Simulation summary

trigonal CrZnRbCl₆ (space group P312, No. 149) was studied in HSE06, where its calculated least direct gap equals 4.18 eV. SrAg(HF2)F4 (space group P-1) was studied in HSE06, where its calculated least direct gap equals 3.95 eV and its calculated band gap with spin-orbit coupling equals 3.93 eV. triclinic V₂ZrScO₆ (space group P1, No. 1) was studied in HSE06, where its calculated least direct gap equals 1.80 eV. Experiment gives GeO2 (rutile, P42/mnm) a band gap of 4.68 eV (10 K, optical absorption) and a band gap of 4.68 eV. Within HSE06, monoclinic germanium(IV) oxide (GeO₂) (space group C2, No. 5) is found to have a calculated least direct gap of 5.72 eV and a calculated band gap with spin-orbit coupling of 5.62 eV. Within GW (G₀W₀@r2SCAN), CaScO(BO3) (space group Pnma) is found to have a calculated least direct gap of 7.44 eV, a quasiparticle weight at valence top of 0.78 and a quasiparticle weight at conduction bottom of 0.80. Within HSE06, P2N6H10S (space group P21/c) is found to have a calculated least direct gap of 5.65 eV and a calculated band gap with spin-orbit coupling of 5.65 eV. Within HSE06, tetragonal FeCu₂SiSe₄ (space group I4̄2m, No. 121) is found to have a calculated least direct gap of 2.24 eV. monoclinic AmNpO₅ (space group C2/c, No. 15) was studied in HSE06, where its calculated least direct gap equals 2.09 eV. Within HSE06, tetragonal CuBaAsS₄ (space group I4̄, No. 82) is found to have a calculated least direct gap of 2.07 eV and a calculated band gap with spin-orbit coupling of 2.07 eV. Fe(AsF3)2(AsF6)2 (space group P21/c) was studied in r2SCAN+U+rVV10, where its calculated least direct gap equals 3.37 eV. triclinic C₃₄H₃₈N₄O₂ (space group P1̄, No. 2) was studied in HSE06, where its calculated least direct gap equals 1.78 eV and its calculated band gap with spin-orbit coupling equals 1.74 eV. Experiment gives LaSO5H (P21/c) an optical gap of 5.18 eV (powder, direct-gap Tauc exponent, UV-vis absorption). Within r²SCAN, monoclinic LaSO₅H (space group P2₁/c, No. 14) is found to have a calculated least direct gap of 5.36 eV. antifluorite dipotassium hexachloroplatinate (space group Fm3̄m, No. 225) was studied in HSE06, where its calculated least direct gap equals 3.07 eV, its calculated band gap with spin-orbit coupling equals 2.95 eV and its calculated least direct gap with spin-orbit coupling equals 2.95 eV. Within HSE06, Na6CdSi2 (space group C2/m) is found to have a calculated least direct gap of 0.36 eV, a calculated band gap with spin-orbit coupling of 0.16 eV and a calculated least direct gap with spin-orbit coupling of 0.36 eV. As measured, Cd2P3I (C2/c) has a band gap of 1.74 eV (powder). As measured, Cd2P3I (Cc) has a band gap of 1.83 eV. Within HSE06, monoclinic Cd₂P₃I (space group C2/c, No. 15) is found to have a calculated least direct gap of 2.30 eV, a calculated band gap with spin-orbit coupling of 1.78 eV and a calculated least direct gap with spin-orbit coupling of 2.28 eV. Within r2SCAN+U, monoclinic NbMnLi₃O₆ (space group C2, No. 5) is found to have a calculated least direct gap of 2.75 eV.